Calculated properties

PBE+D3(BJ) predicts that the cobalt nickel oxide CoNiO4 (R-3m, rhombohedral) has a density of states within about 0.2 eV of the Fermi level of 0.402 states/eV per atom, a spin polarisation near the Fermi level of -70.44 % and a largest spin moment on one atom of 0.736 μB.

HSE06 gives Au2TaNbS6 (Pmc21) a calculated band gap of 0.91 eV.

LDA+SOC gives HfSn2GeN4 (Cm, monoclinic) (remark: doubtful: it includes the strain energy of another functional's geometry) a formation energy of -0.59 eV per atom.

Experiment gives unstrained SiC (P63mc) a volume of 10.34 Å³/atom (diffraction). GFN1-xTB (tight binding) predicts that 2H-SiC (+1% (0001) biaxial strain) has a volume of 11.5 Å³ per atom.

r²SCAN predicts that a freestanding sheet of lithium aluminum chloride LiAlCl4 (fixed LiGaCl4 cell) has a calculated smallest direct gap of 5.387 eV.

optB86b-vdW+U predicts that the lithium manganese cobalt oxide Li4MnCo3O8 (R-3m, rhombohedral) (remark: doubtful: the average over energy may be far from the value at the Fermi level itself, and can even change the other way) has a density of states within about 0.4 eV of the Fermi level of 0.380 states/eV per atom and a spin polarisation near the Fermi level of -10.08 %.

r²SCAN predicts that MoWP3Sb (Cm, monoclinic) has a mean distance from the Sb site to its 4 nearest neighbours of 2.647 Å.

GGA-PBE predicts that the titanium tungsten silicide Ti3WSi8 (Cm, monoclinic) has a volume of 14.3 Å³ per atom.

Measurements on MnTe (P63/mmc) find a = 4.116, c = 6.661 Å (polycrystal, 4 K, neutron powder diffraction). Measurements on MnTe (hexagonal, P63/mmc) find a density of 6 g/cm³ (298 K). GGA-PBEsol predicts that the manganese telluride MnTe (P63/mmc, hexagonal) (remark: not the ground state) has a density of 7.274 g/cm³, a mean distance to the nearest neighbour of 2.769 Å, a lattice constant a of 4.118 Å, a lattice constant c of 5.675 Å and a mean distance from the Mn site to its 8 nearest neighbours of 2.786 Å.

PBEsol+U gives TlKMnF4 (I4mm) a magnetic moment of 0.71 μB per atom.

r²SCAN gives Sn2GePb5 (P3m1, trigonal) (uniaxial [0001] strain of +1.5%, laterally clamped) a density of states within about 0.4 eV of the Fermi level of 0.258 states/eV per atom.

GGA-PBE predicts that the vanadium cobalt nickel silicide VCo2NiSi2 (Pmn21, orthorhombic) (P = 4 GPa) has a density of states within about 0.4 eV of the Fermi level of 0.969 states/eV per atom.

r²SCAN gives WSiC2 (P3m1) (-2.4% biaxial strain in the (0001) plane) (remark: doubtful: it includes the strain energy of another functional's geometry) an energy relative to the unstrained cell of 30.17 meV/atom.

GGA-PBEsol gives intermetallic Fe2RuGa (Fm-3m, cubic) a density of states within about 0.2 eV of the Fermi level of 1.073 states/eV per atom, a mean Fermi velocity of 2.221 10⁵ m/s, a spin polarisation near the Fermi level of -38.69 % and a largest spin moment on one atom of 2.153 μB.

HSE06@PBE predicts that AgTl2AsI6 (Fm-3m, cubic) (P = 2 GPa) has a calculated band gap of 0.71 eV.

Experiment gives SnO2 (P42/mnm) a volume of 11.97 Å³/atom (diffraction). GGA-PBE gives SnO2 (P3121) a volume of 17.1 Å³ per atom.

SCAN predicts that the hafnium ruthenium nitride Hf2Ru3N5 (I4/mmm, tetragonal) (remark: doubtful: it includes the strain energy of another functional's geometry) has a formation energy of -0.47 eV per atom.

GGA-PBE predicts that Re4SSe5Te2 (Pm, monoclinic) (remark: doubtful: it includes the strain energy of another functional's geometry) has a formation energy of -0.12 eV per atom.

LDA gives intermetallic Mg2AgCd (Fm-3m, cubic) a density of states within about 0.2 eV of the Fermi level of 0.261 states/eV per atom and a mean Fermi velocity of 13.00 10⁵ m/s.

SCAN predicts that the lead calcium molybdenum oxide Pb2CaMoO6 (Fm-3m, cubic) has an electron effective mass of 0.75 electron masses.

GGA-PBEsol gives the hafnium vanadium niobium oxide Hf2VNbO8 (Pmm2, orthorhombic) a density of states within about 0.4 eV of the Fermi level of 0.248 states/eV per atom, a spin polarisation near the Fermi level of 69.77 % and a largest spin moment on one atom of 1.658 μB.

r²SCAN predicts that ordered Hf0.5Zr0.5N (P4/mmm, tetragonal) has a density of states within about 0.2 eV of the Fermi level of 0.303 states/eV per atom, a mean Fermi velocity of 10.29 10⁵ m/s, a shear modulus (Hill average) of 163.5 GPa, a Young's modulus (Hill average) of 409.9 GPa, an elastic constant C11 of 486.7 GPa and an elastic constant C12 of 229.7 GPa.

HSE06 predicts that HfSiC2 (P63mc, hexagonal) (-1.6% (0001) biaxial strain) has a calculated band gap of 1.40 eV.

PBE+U predicts that Cr2S3O9 (P63/m, hexagonal) has a formation energy of -1.86 eV per atom.